Computed values

PBEsol predicts that CdAlGaSe2Te2 (space group C2) has a theoretical Eg (direct) of 1.407 eV.

mBEEF predicts that orthorhombic MoLuN₃ (space group Cmcm) has a theoretical Eg (direct) of 0.986 eV.

HISS gives trigonal ZrHf₂SSe₅ (space group P3m1) (in the Hf₂TiSSe₅ lattice) a theoretical Eg (direct) of 2.157 eV.

optB88-vdW gives monoclinic NbScSe₄ (space group C2/m) a theoretical Eg (direct) of 0.529 eV.

PBEsol gives rhombohedral Zn₂CdMgO₄ (space group R3m) a theoretical Eg (direct) of 0.362 eV.

HSE06 gives orthorhombic Ca₃PCl₃ (space group Cmmm) a theoretical Eg (direct) of 2.802 eV.

HSE06 predicts that MgHg2S3 (space group P3m1) has a theoretical Eg (direct) of 1.032 eV.

HSE06 predicts that LiAlSe2 (space group P-4m2) has a theoretical Eg (direct) of 3.329 eV. In the lab, LiAlSe2 (Pna21) shows a band gap of 3.6 eV (powder, optical band gap).